Computed values

We ran r2SCAN+rVV10 on TiVO4 (No. 113) (remark: doubtful: it includes the strain energy of another functional's geometry) and found that its formation energy is -3.0 eV/atom. We ran PBEsol on the (100) surface of TiMo (Cmmm) (9.4 Å film) and found that its density of states within about 0.2 eV of the Fermi level is 1.271 states/eV per atom. We ran r²SCAN on a neutral vacant tin site (Va_Sn) (site 1 of 2) in LiSbSn2O6 (No. 146) (simulation box of 30 atoms) (remark: doubtful) and found that its net spin moment of the cell is 0.125 μB and its largest spin moment on one atom is 0.037 μB. When the (100) facet of ordered Si0.5Ge0.5 (No. 62) (19.6 Å thick hydrogen-passivated film) is calculated with PBE, the distance between the film's outermost nuclei other than H is 17.09 Å and the shortest distance between two atoms other than H is 2.374 Å. We ran SevenNet-0 (machine-learned potential) on the (110) facet of MnFePdNi (No. 99) (5.7 Å thick film) and found that its surface energy is 1.3 J/m2. We ran HSE06@PBE on a nanosheet of BiSbTeSe2 and found that its calculated band gap is 1.0 eV. We ran MACE-MPA-0 (machine-learned potential) on RuCoSi2 (No. 123) and found that its bulk modulus is 264 GPa. When InAlO3 (No. 8) is calculated with r²SCAN, the hole mass (harmonic mean over directions) is 2.825 m_e. We ran LDA on YSc3In2P5N (No. 12) (remark: doubtful: it includes the strain energy of another functional's geometry) and found that its energy of mixing from YSc3In2N6 and YSc3In2P6 in the C2/m structure is 108.5 meV/atom. We ran rigid-ion Morse (force field) on the (001) facet of rock-salt MnO (13.3 Å thick film) (remark: not the ground state) and found that its surface energy is 1.0 J/m2. When the (0001) facet of D019 MoCo3 (4.1 Å thick film) is calculated with EAM (force field), the surface energy is 1.8 J/m2. We ran PBE on an aluminum-for-nickel substitution (Al_Ni) in Cu3Au-type MnNi3 (16.7% Al-doped) and found that its density of states within about 0.4 eV of the Fermi level is 0.628 states/eV per atom, its spin polarisation near the Fermi level is 4.10 %, its net spin moment of the cell is 9.171 μB and its largest spin moment on one atom is 3.216 μB. When β-TaNO (P21/c) is calculated with SCAN, the calculated band gap is 2.2 eV. In the lab, it shows a band gap of 2.4 eV (powder, diffuse reflectance). When a neutral In vacancy in Pt5InPb (P4/mmm) (28-atom cell, from the pure elements) is calculated with PBE, the formation energy is 2.5 eV. We ran PBE on the (11-20) facet of ordered Cd0.2Hg0.2Zn0.6S (No. 160) (3.9 Å thick film) and found that its ionization energy is 6.0 eV. We ran PBE on a neutral vacant aluminum site (Va_Al) (site 3 of 5) in ordered Ga0.375Al0.625P0.5Sb0.5 (No. 160) (48-atom supercell, referenced to the pure elements) and found that its formation energy is 2.6 eV. We ran optB88-vdW on neutral antisite indium on the gallium sublattice (In_Ga) in In2GaP3 (No. 44) (30-atom supercell, referenced to the pure elements) (remark: doubtful: it includes the strain energy of another functional's geometry) and found that its formation energy is 0.6 eV. When a tin-for-silicon substitution (Sn_Si) in MnP-type NiSi (No. 62) (1-in-16 replacement) is calculated with r2SCAN+rVV10, the substitution energy is 1.3 eV. We ran r²SCAN on the (001) facet of FeTaO4 (No. 14) (5.1 Å thick film) (remark: not the ground state) and found that its mean distance to the nearest neighbour is 1.877 Å, its distance between the film's outermost nuclei is 4.189 Å and its shortest distance between two atoms is 1.859 Å. We ran LDA on the (010) surface of TaTiO4 (Cmmm) (13.6 Å film) and found that its density of states within about 0.2 eV of the Fermi level is 0.520 states/eV per atom, its spin polarisation near the Fermi level is 38.94 % and its largest spin moment on one atom is 0.486 μB. We ran LDA on a sheet of SnGeSe4 (P2/m) (2 layers) and found that its density of states within about 0.2 eV of the Fermi level is 0.196 states/eV per atom. When a sheet of MgZnSn6O8 is calculated with PBE (remark: doubtful: it includes the strain energy of another functional's geometry), the formation energy is -1.3 eV/atom. When Zn2SO (No. 115) is calculated with SevenNet-0 (machine-learned potential), the elastic Debye temperature is 341.6 K. When Si5Ge3 (P-43m) is calculated with r²SCAN, the bulk modulus is 87 GPa. We ran PBEsol on a nanosheet of ordered In0.5Ga0.5S (No. 160) (2-layer) (remark: doubtful) and found that its electron affinity is 5.0 eV. We ran PBEsol on a neutral vacant sulfur site (Va_S) in MnS (No. 166) (simulation box of 28 atoms) and found that its net spin moment of the cell is 0.000 μB and its largest spin moment on one atom is 3.937 μB. We ran vdW-DF-cx on a nanosheet of YLuCl6 (No. 5) (4-layer) and found that its ionization energy is 8.0 eV. When the (11-20) surface of Mg4S2SeTe (P3m1) (10.5 Å film) is calculated with PBEsol, the electron affinity is 3.3 eV. When MgSiO3 (R3c) is calculated with PBE0, the calculated band gap is 8.1 eV. In experiments on MgSiO3 (enstatite, Pbca), the band gap is 8.8 eV (300 K, normal-incidence specular reflectance). When Bi8O8TeSe3 (No. 12) is calculated with PBEsol, the bulk modulus is 85 GPa. We ran LDA on the (100) facet of ordered Ge0.2Si0.8 (No. 12) (5.6 Å thick hydrogen-passivated film) (remark: doubtful: it includes the strain energy of another functional's geometry) and found that its surface energy relative to the bulk and H2 molecules is 0.018 J/m². When ordered W0.25Mo0.75SeTe (No. 187) is calculated with rev-vdW-DF2, the shear modulus (Hill average) is 33.16 GPa, the Young's modulus (Hill average) is 79.83 GPa, the elastic constant C11 is 149.0 GPa, the elastic constant C12 is 33.92 GPa and the elastic constant C13 is 12.92 GPa.